Simulation summary

## Al10ZnO16 [R3m]
r²SCAN results
cell volume per atom: 9.3 Å³ per atom

## orthorhombic GaLuO3
r²SCAN results
density ρ: 9.12 g cm⁻³
signed distance to the hull of all other phases (positive above): 35 meV per atom
cohesive energy: 6.11 eV atom⁻¹
measured: GaLuO3 (phase not stated): density 8.8 g/cm³

## Al4La3Si6 [P-3m1]
r²SCAN results
density ρ: 4.07 g cm⁻³
signed distance to the hull of all other phases (positive above): 1 meV per atom
cohesive energy: 4.69 eV atom⁻¹
Fermi-level density of states: 0.34 per eV per atom

## Ga2Ag2SeS3 [C2]
HSE06 results
calculated E_gap: 2.01 eV

## Y3Mg2Zn9 [Immm]
r2SCAN+rVV10 results
bulk modulus B0: 77 GPa

## (101) Hf7SiO16 surface [P1]
r²SCAN results
surface energy per unit area: 1.26 J m-2

## NbTi4N4 [I4/m]
GGA-PBEsol results
G: 153 GPa
Young's modulus: 385 GPa

## YPO4 [P21/c]
r²SCAN results
phonon thermal conductivity κph in the direction where it is highest, from the Boltzmann equation with r2SCAN at room temperature: 3.97 W m⁻¹ K⁻¹

## Ti2CoTe4 [C2/m]
r²SCAN results
cell volume per atom: 23.8 Å³ per atom

## GaCdAgTe3 [Cm]
r²SCAN results
E_f: -0.39 eV atom⁻¹

## ZrTi2Bi [Cmcm]
r2SCAN+rVV10 results
intermediate-to-maximum principal plasma frequency ratio: 0.99
solar absorption efficiency of a flat surface: 47 %
light transmittance τv of a layer of thickness 200 nm under daylight illumination: 0.00 %
plasmonic quality factor −ε1/ε2 at 555 nm: 0.00
spectral reflectance at 555 nm: 51 %
ΔR between polarizations at 555 nm: 1 points

## RhRe3 [P63/mmc]
r²SCAN results
intermediate-to-maximum principal plasma frequency ratio: 0.74
solar absorption efficiency of a flat surface: 38 %
light transmittance τv of a layer of thickness 200 nm under daylight illumination: 0.00 %
plasmonic quality factor −ε1/ε2 at 555 nm: 0.00
spectral reflectance at 555 nm: 52 %
ΔR between polarizations at 555 nm: 2 points

## (211) FeB-type hafnium monosilicide surface
r²SCAN results
surface energy per unit area: 1.86 J m-2

## In2CuLiTe4 [I-4]
HSE06+D3 results
calculated direct band gap: 1.79 eV
calculated E_gap with SO coupling: 1.51 eV
density ρ: 5.65 g cm⁻³
signed distance to the hull of all other phases (positive above): 5 meV per atom

## BaCaMg [I4/mmm]
r²SCAN results
cell volume per atom: 45.4 Å³ per atom

## TaCuO3 [R-3c]
DD-r2SCANH with spin-orbit coupling results
calculated E_gap: 1.82 eV
measured: band gap 2.23 eV (powder, diffuse reflectance)

## Cd3HgSe4 [P-43m]
HSE06 results
calculated direct band gap: 1.06 eV
calculated E_gap with SO coupling: 0.93 eV

## Mn2Al [I4/mmm], (107) surface
r²SCAN results
E_vac − EF: 4.08 eV

## HgMg3O4 [Pmn21]
perturbation theory (r2SCAN) results
high-frequency dielectric constant used as input to AMSET: 3.8

## CaNiIn4 [Cmcm], (112) surface, no spin
r²SCAN results
surface energy per unit area: 0.77 J m-2

## Zn3RuSc2 [P63/mmc]
r²SCAN results
cell volume per atom: 16.2 Å³ per atom

## (110) PdOsSc2 surface [Fm-3m]
r2SCAN+rVV10 results
surface energy per unit area: 2.15 J m-2

## Ni4H [Pm-3m]
r²SCAN results
maximum local magnetic moment: 0.91 μB
magnetization: 0.63 T
absolute value of the spin polarization at EF: 75 %
energy advantage of parallel spin alignment over the best alternative arrangement: 45 meV per magnetic atom

## V3ScO9 [C2/c]
r2SCAN+U results
E_f: -2.65 eV atom⁻¹